First-principles data

formula	symmetry	system	theory	remark	result	measured
alpha-PbO2-type O2Ti	-	copper-on-titanium substitution (CuTi), 1 in 8	PBE0	-	theoretical width of the largest electronic gap close to E_F 2.114 eV; theoretical energy gap between occupied and unoccupied states 1.431 eV; total spin moment m_s of the cell 1 μ_B; highest spin magnetic moment among all atomic sites 0.495 μ_B	O2Ti (Pbcn): band gap 3.18 eV (powder, nanostructure, valence-loss EELS and UV-VIS diffuse reflectance)
Ti3VIn2	Amm2	-	r²SCAN	doubtful	ΔH_f -0.2 eV atom⁻¹	-
Ni2RhTe6	P-31m	-	r²SCAN+rVV10	-	ΔH_f -0.3 eV atom⁻¹	-
Ga2AlN3	C2221	(110) surface, 8.5 Å film	DFT-LDA	-	electron affinity 5.9 eV	-
Ge2Mg2SSe2Te	Cm	-	GGA-PBEsol	-	ΔH_f -0.7 eV atom⁻¹	-
BaSiF6	Fm-3m	(001) surface, 12.8 Å film	r²SCAN+D4+SOC	-	surface energy per unit area 0.3 J/m2	-
WMoS2Se2	Pmc21	sheet, 2 layers	r²SCAN+rVV10	-	cleavage energy E_cl 0.4 J/m2	-
β-GaN	-	neutral gallium-site vacancy (VGa), 32-atom cell	GGA-PBEsol	-	total spin moment m_s of the cell 3 μ_B; highest spin magnetic moment among all atomic sites 0.449 μ_B	-
IrTa3Zr2	P63/mmc	-	r²SCAN	-	ΔH_f -0.4 eV atom⁻¹	-
MoZn3	Pm-3m	neutral C interstitial, 32-atom cell, Zn-rich	r²SCAN	-	formation energy 1.6 eV	-
(11-20) Au2Sb2Sn surface	R-3m	8.2 Å film	HSE	doubtful	near-Fermi-level density of states (DOS, window half-width ≈ 0.2 eV) 0.316 states/eV per atom	-
NbCo4Ni	F-43m	neutral Ni-on-Co antisite, 24-atom cell, from the pure elements	r²SCAN-L	doubtful: it includes the strain energy of another functional's geometry	formation energy -0.1 eV	-
Li2TiO3	C2/c	-	HSE	-	theoretical width of the largest electronic gap close to E_F 4.055 eV; theoretical energy gap between occupied and unoccupied states 4.055 eV	-
Cs2CuI6Mn	I4/mmm	-	TM	-	highest spin magnetic moment among all atomic sites 3.990 μ_B	-
IrO4Rb3	I4/mmm	rhodium-on-iridium substitution (RhIr), 1 in 4	vdW-DF2	doubtful: it includes the strain energy of another functional's geometry	substitution energy 1.1 eV	-
MnNi3Sc2	P63/mmc	-	DFT-LDA	-	near-Fermi-level density of states (DOS, window half-width ≈ 0.4 eV) 0.894 states/eV per atom; near-E_F spin polarization -19.64 %; highest spin magnetic moment among all atomic sites 2.128 μ_B	-
Cd2HgMgS4	I-42m	arsenic-on-sulfur substitution (AsS), 1 in 16	r²SCAN+D3(BJ)-ATM	doubtful: it includes the strain energy of another functional's geometry	substitution energy 2.6 eV	-
Ir5Ta3	Cmmm	neutral iridium-site vacancy (VIr) (site 1 of 3), 32-atom cell	BEEF-vdW	-	near-Fermi-level density of states (DOS, window half-width ≈ 0.4 eV) 0.689 states/eV per atom	-
cubic O2Sn	Pa-3	palladium-on-tin substitution (PdSn), 1 in 8	r²SCAN	-	a 5.085 Å; average distance from the impurity site to the 6 nearest atoms 2.032 Å; change in average atomic volume -1.423 %	-
NbPd3Zn2	P4/mmm	tantalum-on-niobium substitution (TaNb), 1 in 4	GGA-PBEsol	-	near-Fermi-level density of states (DOS, window half-width ≈ 0.4 eV) 0.406 states/eV per atom	-
TiNiAl2	P3m1	-	r²SCAN	-	near-Fermi-level density of states (DOS, window half-width ≈ 0.4 eV) 0.621 states/eV per atom	-
AsFe5	Cmmm	-	r²SCAN	doubtful: it relaxed to a cell whose proportions differ from the given one's by over 8%	magnetic moment per atom 2.2 μB per atom	-
MgHfZrAg	-	(110) film, about 9 Å thick	SG4	-	near-Fermi-level density of states (DOS, window half-width ≈ 0.2 eV) 0.909 states/eV per atom	-
(100) CsCuF3 surface	P4/mbm	6.4 Å film	DFT-LDA	-	near-Fermi-level density of states (DOS, window half-width ≈ 0.2 eV) 0.228 states/eV per atom; highest spin magnetic moment among all atomic sites 0.000 μ_B	-